Simulation summary

formula, symmetry, system, expt., theory, remark, result
chalcopyrite LiInSe₂(110), I4̄2d, t_film = 6.3 Å, "bulk LiInSe2 (Pna21): band gap 2.83 eV (300 K, UV-vis-NIR transmission)", HSE06@PBE, -, computed smallest direct gap 2.741 eV
In2Ga2AlAs5, R3m, -, -, PET-OMAD-S (machine-learned potential), -, shear modulus (Hill average) 30.04 GPa; Young's modulus (Hill average) 77.04 GPa; elastic constant C11 104.5 GPa; elastic constant C12 38.66 GPa; elastic constant C13 31.92 GPa; elastic constant C33 117.1 GPa
MgZnSiGeO6, R3, -, -, PBE, -, mean electronic relative permittivity 3.763; long-wavelength refractive index (mean over directions) 1.940; birefringence (extraordinary less ordinary index) -0.049
ScAl, R-3m, "neutral H interstitial, under +4.5% of biaxial strain in the (111) plane, 32-atom cell, Sc-rich", -, PBE, doubtful: it includes the strain energy of another functional's geometry, defect formation energy 0.1 eV
K₃NaTeSO₈, P3m1, -, -, PBEsol, -, volume 16 Å³ per atom
HfSSe, P-3m1, "sheet, 1 layer", -, GLLB-SC, -, computed smallest direct gap 2.491 eV
Hg2ZnSeTe2, Imm2, "(100) surface, 6.6 Å film", -, HSEsol, -, electron affinity 4.1 eV
In₂Al₂P₃Sb, Pm, "substitutional Ge on the P site (site 2 of 3), site fraction 1/12", -, PBEsol, -, lattice constant a 5.868 Å; lattice constant b 4.131 Å; lattice constant c 8.262 Å; mean distance from the doped site to its 4 nearest neighbours 2.508 Å; change in volume per atom 0.803 %
CsKO, F4̄3m, "neutral vacant K site, simulation box of 48 atoms", -, LDA, -, mean outward shift of the defect site's first shell of neighbours 0.599 Å; largest shift of a host atom 0.599 Å
WMoS₂Se₂, Cm, "two-dimensional (2D) nanosheet, 5-layer", -, PBE+D3(BJ), doubtful, mean electron mass 0.73 electron masses
monoclinic HfO₂(010), -, t_film = 10.3 Å, "bulk HfO2 (monoclinic, P21/c): band gap 5.7 eV", PBEsol, -, computed band gap 1.8 eV
TaMoN, P4/nmm, "(100) surface, 4.6 Å film", -, SevenNet-0 (machine-learned potential), -, surface energy 2.4 J/m²
γ-InSe, R3m, "sheet, 2 layers", -, PBE+D3(BJ), -, mean distance to the nearest neighbour 2.662 Å; height between the outermost atoms 13.70 Å; mean spacing of the layers 8.322 Å
Cs₄Li₂InGaCl₁₂, I4/mmm, -, -, PET-OMat-S (machine-learned potential), -, volume 30 Å³ per atom
ordered W₀.₅Mo₀.₅Si₂(101), P4/mmm, t_film = 11.9 Å, -, PBE, doubtful: it includes the strain energy of another functional's geometry, surface energy 2.2 J/m²
ordered In₀.₅Al₁.₅O₃, R3, "neutral vacant O site (4-fold site), simulation box of 40 atoms", -, PBE, -, mean outward shift of the defect site's first shell of neighbours -0.050 Å; largest shift of a host atom 0.538 Å
LiAgF4, P21/c, -, -, HSE06@PBE, -, computed band gap 3.8 eV
VO₂, -, "(001)-oriented film, ca. 7 Å thick, outermost vanadium exchanged for titanium", -, PBE, -, work function 3.8 eV
W3MoSi8, Cmmm, -, -, r²SCAN, doubtful: it includes the strain energy of another functional's geometry, energy of formation -0.3 eV per atom
Mn2Fe3, Fmmm, "(010) surface, 5.9 Å film", -, PBEsol, doubtful, density of states within about 0.2 eV of the Fermi level 1.476 states/eV per atom; spin polarisation near the Fermi level 10.07 %; largest spin moment on one atom 2.307 μB
FeSb₂(010), Pnnm, t_film = 6.4 Å, -, PBEsol, doubtful, density of states within about 0.2 eV of the Fermi level 0.662 states/eV per atom
ordered GaSe₀.₅S₀.₅, P6̄m2, "substitutional In on the Ga site (next to 1 Ga and 3 Se), site fraction 1/16", -, PBE+D3(BJ), -, lattice constant a 3.708 Å; lattice constant c 15.79 Å; mean distance from the doped site to its 4 nearest neighbours 2.592 Å; change in volume per atom 1.099 %
Ni₂B(101), I4/mcm, t_film = 8.0 Å, -, PBE, -, work function 4.9 eV
TaMoS₄, P6̄m2, "substitutional Sb on the S site (next to 3 Ta), site fraction 1/16", -, optB86b-vdW, doubtful: it includes the strain energy of another functional's geometry, substitution energy 2.4 eV